{"compound": "Mg2La3C", "space_group": "P2/m", "method": "DFT-PBEsol", "V/N [Å3/atom]": 27.0}
{"compound": "UO3", "space_group": "Pm-3m", "method": "GAM", "V/N [Å3/atom]": 18.0, "observed": "volume 18.06 Å³/atom (diffraction)"}